ZrWO$_5$ in C2/c
functional: HSE06
volume: 18 Å3/atom

Hf$_2$NbC$_2$ in C2/c
functional: r2SCAN
volume: 14 Å3/atom

CrPd6Te2 in I4mm
functional: r2SCAN
volume: 18 Å3/atom

CeAgZnAs$_2$ in P3m1
functional: r²SCAN+rVV10
volume: 22 Å3/atom

BaIn in P6$_3$/mmc
functional: r²SCAN+rVV10
volume: 47 Å3/atom

Fe$_5$B$_2$P in I4/mcm
functional: r2SCAN
volume: 10 Å3/atom
measured: volume 9.70 Å³/atom (diffraction)

ErBiO$_3$ in R3c
functional: r²SCAN+rVV10
volume: 15 Å3/atom

spinel cadmium thioaluminate
functional: r²SCAN+rVV10
volume: 19 Å3/atom
measured: CdAl2S4 (I-4): volume 22.82 Å³/atom (diffraction)

Rh34CS30 in Pm-3m, no spin
functional: r2SCAN
volume: 15 Å3/atom

CaMgS2 in P3m1
functional: r2SCAN
volume: 24 Å3/atom

Si2H2S3 in P-421c
functional: r²SCAN+rVV10
volume: 18 Å3/atom

Bi$_2$SbSe$_3$ in P$\bar{3}$m1
functional: r²SCAN+D4
volume: 30 Å3/atom

Ge$_4$SiSe$_6$ in Cc
functional: r²SCAN+rVV10
volume: 27 Å3/atom

Ba3Ge2O7 in I4/mmm
functional: r2SCAN
volume: 14 Å3/atom

TmPtGa in Pnma
functional: r2SCAN
volume: 19 Å3/atom

AuCd$_7$Sb$_{16}$ in I222
functional: r²SCAN+rVV10
volume: 31 Å3/atom

Heusler Cu2TiIn in Fm-3m
functional: r2SCAN
volume: 15 Å3/atom
measured: volume 15.05 Å³/atom (diffraction)

Th$_5$SbTe$_4$ in P4/mmm
functional: r²SCAN+rVV10
volume: 28 Å3/atom

NiS$_2$O$_6$F$_2$ in R$\bar{3}$
functional: r²SCAN+U+rVV10
volume: 13 Å3/atom

NdRh2GeSi in P4/mmm
functional: r2SCAN
volume: 18 Å3/atom

Zn$_2$HfO$_4$ in C2/m
functional: r²SCANh
volume: 13 Å3/atom

Mn$_2$AlSi in I4/mmm
functional: r2SCAN
volume: 13 Å3/atom

Sc$_7$Hf$_{28}$PN$_{35}$ in R3, spin-restricted
functional: r2SCAN
volume: 12 Å3/atom

Y$_2$ZnSi$_3$ in Imm2
functional: r2SCAN
volume: 19 Å3/atom

Ac$_6$PuO$_{12}$ in R$\bar{3}$
functional: r2SCAN
volume: 18 Å3/atom

MgCl$_2$·H$_2$O in Pnma
functional: r²SCAN+rVV10
volume: 15 Å3/atom

ScGeTe3 in R-3
functional: r²SCANh
volume: 32 Å3/atom

thallium gallium telluride in I4/mcm
functional: r²SCANh
volume: 32 Å3/atom
measured: volume 30.48 Å³/atom (diffraction)

HgCd3O4 in Pmn21
functional: r2SCAN
volume: 17 Å3/atom

Sc2Ti2N3 in C2/m
functional: PBEsol
volume: 12 Å3/atom

Ra4Sn4O11 in Amm2
functional: r2SCAN
volume: 16 Å3/atom

HfTa$_{63}$N$_{64}$ in Fm$\bar{3}$m
functional: PBEsol
volume: 11 Å3/atom